DFT results

compound & symmetry & system & method & remark & result & measured \\
\hline
AlGaN2 & R3m & - & M06-HF & doubtful: the k-points may have missed a band edge, or a crossing of bands & calculated band gap 10.20 eV & - \\
powellite (calcium molybdate) & - & [001] axis strained uniaxially by +2% & PBEsol & - & lowest zone-centre optic mode frequency (negative when imaginary) 99.35 1/cm; mean electronic dielectric constant ε_∞ 4.035; orientationally averaged refractive index in the long-wavelength limit 2.009; birefringence (n_e − n_o) 0.013 & unstrained CaMoO4 (powellite, I41/a): refractive index 1.97 (at 589 nm, anisotropic crystal), size of the birefringence 0.011 (at 589 nm) \\
Pd7Cu & Fm-3m & - & HSE12+SOC & doubtful & density of states N(E) averaged over approximately E_F ± 0.2 eV 0.976 states/eV per atom & - \\
Al2 Mg1 O6 Ti1 & R3, rhombohedral & - & PBEsol & - & volume per atom 9.3 Å³ per atom & - \\
Hg2Zn & P-3m1 & - & optB86b-vdW & - & density of states N(E) averaged over approximately E_F ± 0.2 eV 0.309 states/eV per atom & - \\
Ni1 P2 Y1 & I-4m2, tetragonal & - & RPA@r²SCAN & doubtful: it includes the strain energy of another functional's geometry & E_f -1.07 eV atom⁻¹ & - \\
ordered Ga0.25Al0.75As0.25Sb0.75 & Amm2, orthorhombic & pressurized to 1 GPa & HSE06 & - & calculated E_g^dir 0.551 eV & - \\
vanadium monoselenide & P63/mmc, hexagonal & -1.6% equibiaxial strain in (0001) & LDA & not the ground state & volume per atom 15.8 Å³ per atom & unstrained VSe (P63/mmc): volume 16.59 Å³/atom (diffraction) \\
barium metatantalate & P-31m, trigonal & - & SevenNet-l3i5 (machine-learned potential) & - & lowest zone-centre optic mode frequency (negative when imaginary) 47.01 1/cm & - \\
La7 Tl1 & Fm-3m, cubic & - & r2SCAN & - & E_f -0.12 eV atom⁻¹ & - \\
tellurium dioxide & C2, monoclinic & pressurized to 1.5 GPa & LDA & - & calculated E_g^dir 2.567 eV & TeO2 (alpha-TeO2 (paratellurite), P41212) at ambient pressure: smallest direct gap 3.79 eV (powder, diffuse reflectance spectroscopy) \\
lithium hexafluorozirconate & P-31m, trigonal & - & r2SCAN & - & theoretical density 3.692 g/cm3; mean NN distance 2.007 angstrom; lattice parameter a 4.951 angstrom; lattice parameter c 4.641 angstrom; average bond length from Li to its 6 closest atoms 2.005 angstrom & a = 4.973, c = 4.658 Å (diffraction) \\
Br4 Cl2 Cs2 Ti1 & I4/mmm, tetragonal & same cell size and shape as Rb2TiBr4Cl2 & PBEsol & - & calculated E_g^dir 1.478 eV & - \\
ordered Cs0.4Li0.6At & C2/m, monoclinic & +2.4% equibiaxial strain in (100) & HSE06 & - & calculated E_g^dir 3.731 eV; strain energy E_s 1.833 meV atom⁻¹; half-trace of the in-plane stress tensor (compression negative) 0.297 GPa & - \\
Se2 Te1 & C2, monoclinic & - & rVV10 & without LO-TO splitting & highest-frequency Γ mode without LO–TO splitting 167 1/cm & - \\
Ti3GaC & Cmcm & - & r²SCAN+SOC & - & volume per atom 14.0 Å³ per atom & - \\
Co1 Pt2 & Immm, orthorhombic & - & HSE12s & - & net magnetic moment μ 1.01 μB per atom & - \\
zirconium disulfide & Cmc21, orthorhombic & - & LDA & - & calculated band gap 0.86 eV & ZrS2 (P-3m1): band gap 1.82 eV \\
ordered Ga0.8Al0.2N & I-4m2, tetragonal & - & PET-OMAD-S (machine-learned potential) & - & E_f -0.78 eV atom⁻¹ & - \\
Au3 In1 & Pm-3m, cubic & - & HISS & - & density of states N(E) averaged over approximately E_F ± 0.2 eV 0.244 states/eV per atom; mean carrier speed at the Fermi energy 15.45 10⁵ m/s & - \\
KRbCdZn2Se4 & Cm & on the lattice of KRbMgZn2Se4 & r²SCAN+D4 & - & calculated E_g^dir 1.966 eV & - \\
B4 Ca1 Mo1 & P6/mmm, hexagonal & - & optB88-vdW & - & E_f -0.38 eV atom⁻¹ & - \\
Pd7Ir & Fm-3m & - & HISS & without LO-TO splitting & highest-frequency Γ mode without LO–TO splitting 248 1/cm & - \\
TiCo2Al2 & I4/mmm & - & PBEsol & - & c13 137.3 GPa; c33 182.2 GPa; c44 135.8 GPa; highest spin moment of any atom 1.316 μB; isotropic Poisson ratio (VRH) 0.284; longitudinal sound speed in the polycrystalline material 6.744 km s⁻¹ & - \\
Bi1 Sc1 Se3 & P21/m, monoclinic & - & LDA & - & E_f -1.01 eV atom⁻¹ & - \\
ordered Sn0.8Ge0.2S0.8Se1.2 & P3m1, trigonal & - & PET-OMAD-S+D3(BJ) (machine-learned potential) & doubtful: it relaxed to a cell whose proportions differ from the given one's by over 8% & bulk modulus K 44 GPa & - \\
Ga6P3AsSb2 & P3m1 & - & optB86b-vdW & doubtful: it includes the strain energy of another functional's geometry & E_f -0.23 eV atom⁻¹ & - \\
Cs3RbTe2 & P-4m2 & +1.5% biaxial strain in the (001) plane, other dimensions held & r2SCAN & - & total (electronic + ionic) dielectric constant 6.1 & - \\
LaNiPdAs2 & I-4m2 & +0.5% biaxial strain in the (110) plane & MACE-MPA-0 (machine-learned potential) & without LO-TO splitting & highest-frequency Γ mode without LO–TO splitting 210 1/cm & - \\
Ba2TiNbO6 & Fm-3m & - & PBEsol & without LO-TO splitting & highest-frequency Γ mode without LO–TO splitting 723 1/cm & - \\
SrAg5Cd & I-4m2 & on the lattice of SrAg5In & r2SCAN & - & mean NN distance 2.848 angstrom; ⟨d⟩ from the Cd site to its 10 NNs 2.940 angstrom & - \\
C2 Hf1 Si1 & P63mc, hexagonal & - & WC & - & calculated band gap 1.01 eV & - \\